Within a learned potential, on a structure that the potential relaxed and DFT didn't, CaBi<sub>2</sub> in I4/mmm, No. 139 is found to have a volume after relaxation with a machine-learning interatomic potential instead of DFT of 31.29 A^3/atom, a MLFF formation energy E<sub>form</sub> of the MLFF-optimised structure without DFT re-optimisation of -0.472 eV/atom and a ML-potential decomposition energy (negative if stable, structure relaxed by the potential and not by DFT) of 134 meV atom⁻¹. When CaBi2 (Cmcm) is measured, the volume is 30.82 Å³/atom (diffraction).
Within a learned potential, on a structure that the potential relaxed and DFT didn't, Cs2TeO3 in Cmc21 is found to have a volume after relaxation with a machine-learning interatomic potential instead of DFT of 25.80 A^3/atom, a MLFF formation energy E<sub>form</sub> of the MLFF-optimised structure without DFT re-optimisation of -1.626 eV/atom and a ML-potential decomposition energy (negative if stable, structure relaxed by the potential and not by DFT) of 60 meV atom⁻¹.
K<sub>2</sub>NiReO<sub>6</sub> in C2/c, No. 15 was studied in a learned potential, on a structure that the potential relaxed and DFT didn't, where its volume after relaxation with a machine-learning interatomic potential instead of DFT equals 18.91 A^3/atom, its MLFF formation energy E<sub>form</sub> of the MLFF-optimised structure without DFT re-optimisation equals -1.626 eV/atom and its ML-potential decomposition energy (negative if stable, structure relaxed by the potential and not by DFT) equals 98 meV atom⁻¹.
titanium(IV) phosphide in C2/m, No. 12 was studied in a learned potential, on a structure that the potential relaxed and DFT didn't, where its volume after relaxation with a machine-learning interatomic potential instead of DFT equals 17.13 A^3/atom, its MLFF formation energy E<sub>form</sub> of the MLFF-optimised structure without DFT re-optimisation equals -0.793 eV/atom and its ML-potential decomposition energy (negative if stable, structure relaxed by the potential and not by DFT) equals 266 meV atom⁻¹.
Be<sub>2</sub>ZrB<sub>2</sub>O<sub>7</sub> in P1, No. 1 was studied in a learned potential, on a structure that the potential relaxed and DFT didn't, where its volume after relaxation with a machine-learning interatomic potential instead of DFT equals 8.68 A^3/atom, its MLFF formation energy E<sub>form</sub> of the MLFF-optimised structure without DFT re-optimisation equals -2.944 eV/atom and its ML-potential decomposition energy (negative if stable, structure relaxed by the potential and not by DFT) equals 200 meV atom⁻¹.
Within a learned potential, on a structure that the potential relaxed and DFT didn't, manganese carbonate in C2/c, No. 15 is found to have a volume after relaxation with a machine-learning interatomic potential instead of DFT of 10.60 A^3/atom, a MLFF formation energy E<sub>form</sub> of the MLFF-optimised structure without DFT re-optimisation of -1.856 eV/atom and a ML-potential decomposition energy (negative if stable, structure relaxed by the potential and not by DFT) of 37 meV atom⁻¹. As measured, MnCO3 (R-3c) has a volume of 10.28 Å³/atom (diffraction). As measured, MnCO3 (hexagonal, R-3c) has a formation enthalpy of -894.1 kJ/mol.
Within a learned potential, on a structure that the potential relaxed and DFT didn't, MgB<sub>2</sub>N<sub>2</sub> in R-3m, No. 166 is found to have a volume after relaxation with a machine-learning interatomic potential instead of DFT of 7.17 A^3/atom, a MLFF formation energy E<sub>form</sub> of the MLFF-optimised structure without DFT re-optimisation of -0.701 eV/atom and a ML-potential decomposition energy (negative if stable, structure relaxed by the potential and not by DFT) of 364 meV atom⁻¹.
Within a learned potential, on a structure that the potential relaxed and DFT didn't, Na<sub>2</sub>CoSe<sub>2</sub> in Pmma, No. 51 is found to have a volume after relaxation with a machine-learning interatomic potential instead of DFT of 25.84 A^3/atom, a MLFF formation energy E<sub>form</sub> of the MLFF-optimised structure without DFT re-optimisation of -0.767 eV/atom and a ML-potential decomposition energy (negative if stable, structure relaxed by the potential and not by DFT) of 136 meV atom⁻¹.